Calculated properties

PBE+D2 predicts that a two-dimensional structure of molybdenum diselenide (bilayer, parallel stacking, Se over Se) has an electron affinity χ of 3.90 eV.
PBE+D3(BJ) gives a two-dimensional structure of indium monosulfide a valence band maximum below the vacuum level of 6.41 eV.
DFT-PBE predicts that NbTiZrN$_{3}$ in P3m1 (remark: doubtful: it includes the strain energy of another functional's geometry) has a formation energy of -1.43 eV atom⁻¹.
DFT-r2SCAN predicts that GeSiO4 in Pmn21 has a directionally averaged hole effective mass (harmonic mean) of 1.281 mₑ.
PET-OMAD-S (machine-learned potential) gives MoVTi in Imma a mean atomic volume of 15.5 Å³ per atom.
DFT-PBEsol gives γ-Ni$_{3}$Mo a formation energy of -0.12 eV atom⁻¹.
DFT (LDA) gives a two-dimensional structure of niobium disulphide (two monolayers stacked with a 180° twist, sulfur above niobium) a near-Fermi-level density of states (DOS, window half-width ≈ 0.2 eV) of 0.828 states/eV per atom and an interlayer binding energy of the bilayer of 0.252 J/m².
PBE+D3(BJ) gives a two-dimensional structure of ordered GaTe$_{0.5}$Se$_{0.5}$ (bilayer, one layer rotated by 180°, Se at the hollow site) (remark: doubtful) an electron affinity χ of 3.89 eV.
PBE+D3(BJ) gives a two-dimensional structure of antimony triselenide (180°-twisted bilayer with Se directly above non-interfacial Se) an electron affinity χ of 4.84 eV.
DFT (LDA) predicts that Re$_{2}$NbTi in C2/m has a computed band gap of 0.00 eV.
PBEsol+D3(BJ) gives a two-dimensional structure of calcium chloride (parallel-stacked bilayer, Cl on top of Ca) an electron affinity χ of 2.62 eV.
DFT (LDA) predicts that CuCoNiGe2 in Pm (2 + 2 superlattice) has a near-Fermi-level density of states (DOS, window half-width ≈ 0.4 eV) of 0.578 states/eV per atom.
DFT (LDA) gives perovskite KTO a mean atomic volume of 12.2 Å³ per atom. In experiments on it, the volume is 12.69 Å³/atom (298 K, diffraction).
LAK predicts that Tl$_{2}$Sr in P6$_{3}$/mmc has a computed band gap of 0.00 eV.
PBE+D3(BJ) predicts that a two-dimensional structure of HfSTe (two monolayers stacked with a 180° twist, tellurium above sulfur) (remark: doubtful) has a work function φ of 4.83 eV.
DFT-PBEsol predicts that defect chalcopyrite mercury thiogallate has a lattice parameter along the a axis of 5.511 Å, a lattice parameter c of 10.23 Å, a density of 5.005 g/cm3, an average nearest-neighbor distance of 2.322 Å and a mean separation ⟨d⟩ between gallium and its 4 closest neighbors of 2.287 Å. In the lab, HgGa2S4 (I-4) shows a = 5.507, c = 10.23 Å (defect chalcopyrite, 298 K) and a density of 4.95 g/cm³ (direct experimental density, not x-ray).